As measured, CoPd3 (alloy, Fm-3m) has an ordered moment of 2 μB (for Co, neutron diffuse scattering). r²SCAN+rVV10 predicts that L12-ordered CoPd$_{3}$ has a mean density of states in a window of roughly ±0.4 eV centred on E$_{F}$ of 1.065 states/eV per atom, a spin polarization P close to the Fermi level of -53.92 % and a highest spin moment of any atom of 2.276 Bohr magnetons.
MACE-MPA-0 (machine-learned potential) predicts that CdSbP (C2) has a heat of formation of 0.02 eV atom⁻¹.